Simulation summary

| Formula | Symmetry | Case | Functional | Calculated minimum vertical band gap [eV] | measured |
|---|---|---|---|---|---|
| Ge$_2$In$_2$O$_5$ | P-3m1, #164 | - | LDA | 0.393 | - |
| 10H-zinc sulphide | P6$_3$mc, #186 | relaxed from P63mc polymorph 1 | HSE06@PBE | 3.337 | ZnS (sphalerite, F-43m): band gap 3.6 eV (at Γ) |
| SnPtS$_3$Se | - | 2D form, uniaxially strained by +3% along a shortest lattice vector | PBE0@PBE | 3.121 | - |
| 3R-MoSe2 | R3m | - | LDA | 1.590 | MoSe2 (2H, P63/mmc): smallest direct gap 1.6 eV |
| Zn$_3$CdS$_2$SeTe | Cm, #8 | - | HSE06@PBE | 1.256 | - |
| Sn$_2$Zn$_3$SeTe$_4$ | Cm, #8 | - | MS2 | 0.459 | - |
| KLaSn$_2$O$_6$ | P4/mmm, #123 | - | HSE06@PBE | 3.283 | - |
| Ti$_3$SiO$_8$ | C2/m, #12 | -1% (001) biaxial strain | HSEsol | 3.029 | - |
| Hf$_3$ZrO$_8$ | Amm2, #38 | uniaxial strain ∥ [001]: +0.5% | PBE | 4.479 | - |
| ScAl$_3$C$_3$ | P6$_3$/mmc, #194 | uniaxial [0001] strain of +1%, laterally clamped | r2SCAN | 1.701 | - |
| Y$_2$In$_2$AlN$_5$ | Imm2, #44 | under an applied pressure of 9 GPa | HSE06@PBE | 2.846 | - |
| cubic perovskite PZO | - | - | r2SCAN | 2.881 | - |
| cubic Pb2ScTaO6 | Fm-3m | - | r2SCAN | 3.029 | - |
| AlInN$_2$ | C2/m, #12 | - | HSE06 | 3.145 | Al0.5In0.5N (alloy, wurtzite, P63mc): optical gap 2.56 eV (film, sputtered on sapphire, degenerate n-type 10^20-10^21 cm-3, Burstein-Moss shifted) |
| AlGa2P3 | I-4m2 | +2% biaxial strain in the (001) plane | PBEsol | 1.385 | - |
| c-boron arsenide | - | - | GLLB-SC | 3.858 | smallest direct gap 4.12 eV (zinc blende, 300 K, spectroscopic ellipsometry) |